First-principles data

Task: estimate the HSE03 result for Rh2MoW (space group P4/mmm, #123).
Answer: density of states N(E) averaged over approximately E_F ± 0.2 eV 0.391 states/eV per atom and ⟨v_F⟩ 8.763 10⁵ m/s

Task: estimate the PET-OMat-S (machine-learned potential) result for FeTa5 (space group P4/mmm, #123) (-2.4% isotropic strain within the (100) plane).
Answer: strain energy per atom 13.08 meV/atom and mean in-plane normal stress in the tension-positive convention -5.350 GPa

Q: What does TPSS give for AuInI2 (space group C2/m, #12) (-0.5% axial strain in the [100] direction)?
A: The computed min. direct gap is 1.256 eV.

Task: estimate the PET-OMat-S (machine-learned potential) result for Rh2Y2Mg (space group Immm, #71) (pressurized to 1.5 GPa).
Answer: frequency of the lowest Γ-point optical mode (negative values denote imaginary frequencies) 105.5 cm-1

Task: estimate the HSE06 result for SiGe3O8 (space group P-4).
Answer: computed electronic band gap 6.2 eV

Q: What does rVV10 give for Th3S3H3IBr2 (space group Cm) (remark: doubtful)?
A: The effective mass of electrons is 1.57 m₀.

Q: What does PBEsol give for Mg4TeS3 (space group P-43m, #215)?
A: The effective mass of electrons is 0.29 m₀.

Task: estimate the LDA result for 3R-CuScO2.
Answer: computed electronic band gap 2.2 eV
Measurements on it find an optical gap of 3.88 eV (3-layer polytype, powder, UV-vis absorption spectra).